First-principles data

Q: What does GW (G0W0@LDA) give for SnHfO4 (Cmmm, no. 65) ([010]–[001] shear strain: +3%)?
A: The computed energy band gap is 4.24 eV.

Q: What does PBE give for MgCdSn2O6 (R3) (at 4 GPa)?
A: The static k value is 11.6.

Q: What does GFN1-xTB (tight binding) give for SiGe (Imm2, no. 44) (under biaxial strain of -1.5% in the (100) plane)?
A: The energy difference ΔE with respect to the unstrained lattice is 4.858 meV per atom and the average in-plane stress (tensile positive) is -2.249 GPa.

Task: estimate the PBEsol result for MoTaN2 (P3m1, no. 156) ([0001] axis strained uniaxially by -0.5%).
Answer: N(E) within ~0.2 eV of EF 0.318 states/eV per atom, energy difference ΔE with respect to the unstrained lattice 0.564 meV per atom and uniaxial normal stress (compression negative) -3.316 GPa

Task: estimate the PBE+D3(BJ) result for alpha-tin monoxide (P4/nmm, no. 129) (under biaxial strain of +2% in the (001) plane).
Answer: energy difference ΔE with respect to the unstrained lattice 6.455 meV per atom and average in-plane stress (tensile positive) 3.084 GPa

Task: estimate the PBEsol result for Ti6CN5 (C2/m, no. 12).
Answer: formation energy -1.81 eV per atom

Task: estimate the PW91 result for trirutile magnesium antimonate (under biaxial strain of +3% in the (001) plane).
Answer: computed energy band gap 0.84 eV
Experimentally, unstrained MgSb2O6 (P42/mnm) has an optical gap of 4.05 eV (the middle of three measurements from 3.86 to 4.3 eV, at an unstated temperature).

Task: estimate the HSE06 result for HfSSe (P3m1, no. 156) (under biaxial strain of +1% in the (0001) plane).
Answer: computed Eg (direct) 2.405 eV